DFT results

## MgCu2 (space group I4/mmm)
DFT-PBEsol results
remark: doubtful: it includes the strain energy of another functional's geometry
ΔEf: -0.02 eV atom⁻¹
experiment: MgCu2 (Fd-3m): formation enthalpy -33.55 kJ/mol, or -0.1159 eV/atom (calorimetry)

## InScN2 (space group P-3m1)
DFT-PBEsol results
ΔEf: -0.97 eV atom⁻¹

## CuNi2Ga (space group Fm-3m)
PET-OMat-S (machine-learned potential) results
ΔEf: -0.25 eV atom⁻¹

## GaAlN2 (space group Ima2)
PET-OMAD-S (machine-learned potential) results
ΔEf: -1.04 eV atom⁻¹

## rock-salt zirconium nitride
r²SCAN+rVV10 results
ΔEf: -2.07 eV atom⁻¹
experiment: formation enthalpy -365.3 kJ/mol (fcc metal lattice, 298 K)

## ZrHfS4 (space group Pc)
DFT-PBEsol results
ΔEf: -1.56 eV atom⁻¹

## Hf3Sr2BaO9 (space group P-3m1)
LAK results
remark: doubtful: it includes the strain energy of another functional's geometry
ΔEf: -3.74 eV atom⁻¹

## Sr2LaIn (space group Fm-3m)
revPBE results
remark: doubtful: it includes the strain energy of another functional's geometry
ΔEf: 0.05 eV atom⁻¹

## ZnSiBi2 (space group R3m)
MACE-MPA-0 (machine-learned potential) results
ΔEf: 0.25 eV atom⁻¹

## double perovskite cesium silver indium bromide
DFT-r2SCAN results
remark: doubtful: it includes the strain energy of another functional's geometry
ΔEf: -1.49 eV atom⁻¹

## BiLa2F2Cl (space group P4mm)
DFT-r2SCAN results
ΔEf: -2.92 eV atom⁻¹

## TiMoS2Se2 (space group P3m1)
rev-vdW-DF2 results
remark: doubtful: it includes the strain energy of another functional's geometry
ΔEf: -1.01 eV atom⁻¹

## GaCuC2O6 (space group R-3)
DFT-r2SCAN results
remark: doubtful: it includes the strain energy of another functional's geometry
ΔEf: -1.39 eV atom⁻¹

## Al2AsSb (space group P3m1)
WC results
ΔEf: -0.27 eV atom⁻¹

## NbTaAg2O6 (space group P4/m)
DFT-PBEsol results
ΔEf: -1.98 eV atom⁻¹

## HfWSTe3 (space group P3m1)
DFT-PBE results
remark: doubtful: it includes the strain energy of another functional's geometry
ΔEf: -0.49 eV atom⁻¹

## AsNbO4 (space group Pmn21)
DFT-PBE results
ΔEf: -1.97 eV atom⁻¹

## GaBAs2 (space group P-6m2)
PET-OMat-S (machine-learned potential) results
remark: doubtful: it includes the strain energy of another functional's geometry
ΔEf: 0.67 eV atom⁻¹

## rammelsbergite (NiAs2) (space group Pnnm)
PET-OMat-S (machine-learned potential) results
ΔEf: -0.26 eV atom⁻¹

## M'-type yttrium tantalate
DFT-r2SCAN results
remark: doubtful: it includes the strain energy of another functional's geometry
ΔEf: -3.56 eV atom⁻¹
experiment: formation enthalpy -2067 kJ/mol (M' monoclinic, powder, 298 K, oxide melt solution calorimetry with literature oxide enthalpies)

## Pd4Y3EuGe4 (space group Pmmn)
PBE+U results
ΔEf: -0.92 eV atom⁻¹

## AlB5Sb6 (space group Amm2)
PBE+D3(BJ) results
ΔEf: 0.92 eV atom⁻¹

## P4S3Se3 (space group Cm)
PBE+D3(BJ) results
ΔEf: -0.07 eV atom⁻¹

## SnMn6Ge (space group P4/mmm)
PET-OMat-S (machine-learned potential) results
remark: not the ground state
ΔEf: 0.00 eV atom⁻¹

## CdGeSe2 (space group P-6m2)
r²SCAN+rVV10 results
ΔEf: -0.17 eV atom⁻¹

## KMgAs (space group P4/nmm)
PET-OMat-S (machine-learned potential) results
ΔEf: -0.68 eV atom⁻¹

## PbSnCs2Br3Cl3 (space group Pmmm)
DFT-r2SCAN results
remark: doubtful: it includes the strain energy of another functional's geometry
ΔEf: -1.61 eV atom⁻¹

## Pb4C3Ge (space group P-4m2)
DFT-r2SCAN results
remark: doubtful: it includes the strain energy of another functional's geometry
ΔEf: 1.20 eV atom⁻¹

## PtWTe4 (space group Cm)
DFT-r2SCAN results
remark: doubtful: it includes the strain energy of another functional's geometry
ΔEf: -0.11 eV atom⁻¹

## Ga2SrH2 (space group P-3m1)
LAK results
remark: doubtful: it includes the strain energy of another functional's geometry
ΔEf: -0.49 eV atom⁻¹

## MgAg (space group R-3m)
DFT (LDA) results
ΔEf: -0.14 eV atom⁻¹
experiment: MgAg (Pm-3m): formation enthalpy -36.9 kJ/mol (273 K, tin solution calorimetry)

## Mo6SiAs (space group Pm-3)
revPBE results
remark: doubtful: it includes the strain energy of another functional's geometry
ΔEf: -0.16 eV atom⁻¹